First-principles data

Si in Ia-3; r²SCAN0; V/N 18.0 Å3/atom [lab value: volume 18.26 Å³/atom (diffraction)]
KFePb2O6 in R3, no. 146; optPBE-vdW (remark: not the ground state); V/N 15.0 Å3/atom
Sr2CdO3 in I4/mmm, no. 139, at a pressure of 8 GPa; AM05; V/N 14.7 Å3/atom
Ti2CuAl3 in P3m1, no. 156; PET-OMat-S (machine-learned potential); V/N 15.9 Å3/atom
Al4AsBi3 in Pmm2, no. 25; MACE-MPA-0 (machine-learned potential); V/N 30.4 Å3/atom
TaNbPt2Pd8 in C2/m, no. 12; HSE06 hybrid DFT; V/N 15.2 Å3/atom
Y2PtCu in Amm2, no. 38; r²SCAN+SOC; V/N 21.8 Å3/atom
Ba4SiGeO4Se4 in Pm, no. 6; r²SCAN+rVV10; V/N 23.1 Å3/atom
TaCuZn2 in P4mm; PET-OMat-S (machine-learned potential); V/N 14.7 Å3/atom
ZrVAu in P4/nmm, no. 129, at a pressure of 2.5 GPa; SG4; V/N 17.0 Å3/atom
InAl4P4Sb in R3m, no. 160, uniaxial strain ε = -3% along [11-20]; PET-OMat-S (machine-learned potential); V/N 23.2 Å3/atom
fluorite-type nickel disilicide, (110) plane strained biaxially by +1.5%; TPSS; V/N 13.3 Å3/atom [lab value: unstrained NiSi2 (Fm-3m): volume 13.17 Å³/atom (diffraction)]
MnOsAl in P4/nmm, no. 129, uniaxial strain ε = +1% along [100]; r2SCAN meta-GGA; V/N 12.6 Å3/atom
ZrRuS in F-43m, no. 216; DFT (PBEsol); V/N 17.1 Å3/atom
MnPt5 in Cmmm, no. 65; HISS; V/N 15.1 Å3/atom
InGaPAs in Pmm2, no. 25; vdW-DF-C09; V/N 24.6 Å3/atom
NbVMn2 in Fm-3m, no. 225; DFT (PBEsol); V/N 12.7 Å3/atom
PtCuGa2 in I-4m2; DFT (PBEsol); V/N 13.9 Å3/atom
MgHg2O3 in P-3m1; PET-MAD-S 1.6 (machine-learned potential); V/N 12.6 Å3/atom
IrCo4 in R-3m; HSE06 hybrid DFT; V/N 12.5 Å3/atom
ScCoFeGe2 in I-4m2, no. 119, (001) plane strained biaxially by -1.5%; MACE-MPA-0 (machine-learned potential); V/N 14.7 Å3/atom
Mg2Pb3S5 in R-3m, no. 166; PET-OMat-S (machine-learned potential); V/N 23.2 Å3/atom
BaAuSi in P-6m2, no. 187; PET-OMat-S (machine-learned potential); V/N 27.6 Å3/atom
Ti5V3 in P4/mmm, no. 123; DFT (PBEsol); V/N 15.1 Å3/atom